Formula & Space group & Case & Functional & Remark & Result & observed \\
\hline
Ag2BiPO6 & R3 & - & DFT-LDA & - & heat of formation -1.21 eV/atom & - \\
hexagonal bismuth & P6$_3$/mmc & - & PBE+D3(BJ) & - & calculated band gap E$_g$ 0.00 eV & Bi (phase not stated): band gap 0.8 eV (monolayer, planar honeycomb bonded to SiC(0001), topologically nontrivial gap) \\
cubic Li$_2$AgPb & F$\bar{4}$3m & - & WC & - & N(E) within ~0.2 eV of E$_F$ 0.263 states/eV per atom; mean magnitude of the group velocity on the Fermi surface 10.29 10⁵ m/s & - \\
orthorhombic PtPd$_2$ & Fmmm & - & WC & - & cell volume per atom 14.7 A^3/atom & - \\
hexagonal TaMoTe$_4$ & P$\bar{6}$m2 & (0001) biaxial strain, ε = -2.4% & rev-vdW-DF2 & - & length of lattice vector a 3.519 Å; unit-cell parameter c 14.09 Å; mass density 8.649 g/cm^3; average nearest-neighbor distance 2.754 Å; shortest Ta nearest-neighbour distance 2.779 Å; distance from tantalum to the furthest atom in its first coordination sphere 2.779 Å & - \\
Cs4CrPtF12 & R-3m & - & PW91 & - & maximum site-projected spin moment 1.887 Bohr magnetons & - \\
orthorhombic Hf$_2$SnSe$_6$ & Immm & P = 1 GPa & DFT (PBE) & - & distance from selenium to the furthest atom in its first coordination sphere 3.084 Å; volume change -1.471 % & - \\
cubic SrNbO$_3$ & - & - & r2SCAN meta-GGA & - & N(E) within ~0.2 eV of E$_F$ 0.241 states/eV per atom; isotropic shear modulus μ (Hill approximation) 88.65 GPa; VRH Young's modulus 230.1 GPa; elastic tensor component C$_{11}$ 369.0 GPa; elastic tensor component C$_{12}$ 100.3 GPa; elastic tensor component C$_{44}$ 66.72 GPa & - \\
orthorhombic lithium orthovanadate & Pmn2$_1$ & (001) biaxial strain, ε = -0.75% & DFT (PBEsol) & - & energy relative to the unstrained structure 0.646 meV/atom; mean biaxial stress (tension positive) -0.994 GPa & - \\
trigonal Ge$_2$ScGaTe$_5$ & P3m1 & - & rev-vdW-DF2 & - & cell volume per atom 27.9 A^3/atom & - \\
titanium disulfide & - & 2D sheet & HSEsol & - & electron affinity 5.53 eV & - \\
B2 MnV & - & - & CHGNet 0.3.0 (machine-learned potential) & - & cell volume per atom 11.9 A^3/atom & volume 12.19 Å³/atom (diffraction) \\
trigonal lanthanum yttrium sulfide & P3m1 & +3.6% [0001] uniaxial strain, lateral dimensions fixed & HSE06 hybrid DFT & - & calculated band gap E$_g$ 2.97 eV & unstrained LaYS3 (P21/m): band gap 2.0 eV (at an unstated temperature) \\
Mg2PBr & P-6m2 & - & DFT (PBEsol) & - & heat of formation -0.77 eV/atom & - \\
orthorhombic MnNiGe & - & +3.6% axial strain in the [010] direction & DFT (PBE) & doubtful & applied uniaxial stress (σ > 0 for tension) 3.853 GPa & - \\
InGaSeTe & - & 2D sheet, in-plane strain: -1.2%, biaxial & DFT (PBEsol) & doubtful & electron affinity 4.40 eV & - \\
hexagonal manganese telluride & P6$_3$/mmc & shear strain of +1.12% between the [0001] and [11$\bar{2}$0] directions & DFT (PBEsol) & - & mean magnitude of the group velocity on the Fermi surface 3.382 10⁵ m/s; maximum site-projected spin moment 3.746 Bohr magnetons; energy relative to the unstrained structure 0.282 meV/atom; shearing stress 0.369 GPa & unstrained MnTe (NiAs type, P63/mmc): ordered moment 5 μB (for Mn) \\
Pb3ZrTi2O9 & P4mm & - & DFT (PBE) & doubtful: it includes the strain energy of another functional's geometry & heat of formation -2.35 eV/atom & - \\
Bi2Se3 & Pnma & +2% biaxial strain in the (100) plane & CHGNet 0.3.0+D3(BJ) (machine-learned potential) & - & cell volume per atom 26.6 A^3/atom & unstrained Bi2Se3 (Pnma): volume 28.11 Å³/atom (diffraction) \\
trigonal Ti$_2$VCu$_3$ & P3m1 & - & DFT-LDA & - & N(E) within ~0.2 eV of E$_F$ 0.884 states/eV per atom & - \\
ZrSn$_3$S$_8$ & - & 2D sheet, in-plane strain: -2.4%, biaxial & DFT-LDA & - & effective mass of electrons 0.33 mₑ & - \\
orthorhombic NiGe & Pnma & - & DFT-LDA & - & cell volume per atom 12.7 A^3/atom & volume 13.40 Å³/atom (diffraction) \\
tetragonal Rb$_3$CrCl$_6$ & I4/mmm & - & DFT (PBEsol) & - & heat of formation -1.61 eV/atom & - \\
CO2 & Ima2 & +1% biaxial strain in the (010) plane & DFT (PBEsol) & - & distance from carbon to the furthest atom in its first coordination sphere 1.411 Å; lattice strain Δd/d$_0$ of the (010) planes -1.266 % & - \\
trigonal lanthanum scandate & P3m1 & - & GW (G₀W₀@PBE) & - & calculated band gap E$_g$ 5.28 eV & LaScO3 (Pnma): band gap 6.0 eV (onset of optical conductivity) \\
hcp Tm & P63/mmc & -1.5% biaxial strain in the (0001) plane & DFT-LDA & - & magnetization M 1.13 Bohr magnetons per atom & unstrained Tm (P63/mmc): saturation moment per atom 7.14 μB (extrapolated to 0 K) \\
Mg3ZnO4 & Cm & - & AM05 & doubtful: it includes the strain energy of another functional's geometry & heat of formation -2.26 eV/atom & - \\
YScGaN3 & Pm & - & r2SCAN meta-GGA & - & average Ga-site bond length (first coordination sphere) 2.201 Å & - \\
hexagonal MgFe$_6$GaGe$_5$ & P$\bar{6}$m2 & - & DFT (PBE) & - & magnetization M 0.00 Bohr magnetons per atom & - \\
titanium dioxide(B) & C2/m & (001) biaxial strain, ε = +3% & DFT (PBE) & - & calculated smallest valence-to-conduction band gap at the same k-point 2.888 eV & unstrained TiO2 (anatase, I41/amd): smallest direct gap 3.5 eV \\
V3PdHg8 & P4/mmm & on the lattice of V3PdZn8 & DFT (PBEsol) & - & magnetization M 0.09 Bohr magnetons per atom & - \\
trigonal ordered WS$_{1.75}$Se$_{0.25}$ & P3m1 & -1% axial strain in the [11$\bar{2}$0] direction & HSE06@PBE & - & calculated smallest valence-to-conduction band gap at the same k-point 1.905 eV & - \\